Task: estimate the r2SCAN result for TlGeI3 in R3m (+0.8% uniaxial strain along [0001]).
Answer: mean strain normal to the load axis -0.129 %

Q: What does PBEsol give for Sr4AuInN2 in Amm2, no. 38 (+1.2% uniaxial strain along [100])?
A: The d_max from In to its first coordination shell is 2.898 Å and the mean strain normal to the load axis is -0.338 %.

Q: What does SCAN give for Ni3TeO6 in R3?
A: The magnetic moment per atom is 0.2 μB per atom.

Task: estimate the PBE result for beta-Si3N4 in P63/m (started as P63).
Answer: lowest Γ-point phonon frequency excluding acoustic modes (imaginary reported as negative) 176.4 cm-1 and orientationally averaged electronic relative permittivity εr,∞ 4.281
In experiments on Si3N4 (P63/m), the electronic permittivity is 4.

Task: estimate the CHGNet 0.3.0 (machine-learned potential) result for high quartz (SiO2) (+1% uniaxial strain along [0001]).
Answer: mean atomic volume 14 Å³/atom
Experimentally, unstrained SiO2 (P6222) has a volume of 13.23 Å³/atom (diffraction).

Task: estimate the PBEsol result for Al4NPAs2 in P-42m, no. 111 (at 2 GPa) (remark: doubtful).
Answer: density of states within about 0.2 eV of the Fermi energy 0.031 states/eV per atom

Q: What does PET-OMat-S (machine-learned potential) give for ScLuAl2O6 in P-3m1?
A: The lowest Γ-point phonon frequency excluding acoustic modes (imaginary reported as negative) is 103.1 cm-1.

Task: estimate the PBE result for zinc blende FeN in F-43m, no. 216 (+1.2% biaxial strain in the (001) plane) (remark: without LO-TO splitting).
Answer: top zone-centre optical mode 619 cm-1

Task: estimate the PBEsol result for ordered W0.5Mo0.5O3 in Cmcm, no. 63 (Cmcm order with 100% unlike pairs).
Answer: E_f -2.1 eV/atom

Task: estimate the PET-MAD-S 1.6+D3(BJ) (machine-learned potential) result for PtS2 in P-3m1 (-0.8% uniaxial strain along [1-100]) (remark: doubtful: it relaxed to a cell whose proportions differ from the given one's by over 8%).
Answer: energy difference ΔE with respect to the unstrained lattice 0.425 meV atom⁻¹ and uniaxial normal stress (compression negative) -0.966 GPa

Q: What does LDA give for SnZnO2 in C2/m (remark: doubtful)?
A: The hole conductivity effective mass (directional harmonic mean) is 1.610 m_e.

Task: estimate the r2SCAN result for delta-ZrH2 in Fm-3m, no. 225 (remark: without LO-TO splitting).
Answer: top zone-centre optical mode 1231 cm-1

Q: What does MACE-MPA-0 (machine-learned potential) give for Sn2CGe in R3m (+2.25% biaxial strain in the (0001) plane)?
A: The mean atomic volume is 23 Å³/atom.

Task: estimate the PBEsol result for HfSi5N8 in R-3m, no. 166.
Answer: static relative permittivity 21

Q: What does PBEsol give for KNaTa2O6 in P4/mmm, no. 123 (-1.2% biaxial strain in the (110) plane)?
A: The calculated E_gap is 2.1 eV.

Task: estimate the r2SCAN+D3(BJ) result for HfZrSe2Te2 in P-3m1.
Answer: mean atomic volume 28 Å³/atom

Q: What does B3LYP give for Ge2HfN4 in Cc, no. 9 (+1.5% biaxial strain in the (100) plane, other dimensions held)?
A: The calculated Eg (direct) is 3.057 eV.

Q: What does LDA give for Mo2PtAg in Pmm2, no. 25?
A: The E_f is 0.1 eV/atom.

Task: estimate the PBE result for SnPbGe2P2As2 in Cm, no. 8.
Answer: density of states within about 0.4 eV of the Fermi energy 0.329 states/eV per atom

Q: What does LDA give for RuCo2Cu in Cm, no. 8?
A: The magnetic moment per atom is 0.7 μB per atom.

Task: estimate the LDA (VWN) result for NbTiSe3Te in P3m1.
Answer: density of states within about 0.2 eV of the Fermi energy 0.801 states/eV per atom

Task: estimate the PBE result for AgCu2Ni in F-43m, no. 216.
Answer: mean atomic volume 13 Å³/atom

Q: What does PBE give for Ti7Cu3Al4 in P4mm?
A: The magnetic moment per atom is 0.0 μB per atom.

Task: estimate the PBEsol result for ordered Ba0.5Sr0.5O in Imma, no. 74 (P-1 order).
Answer: mean atomic volume 19 Å³/atom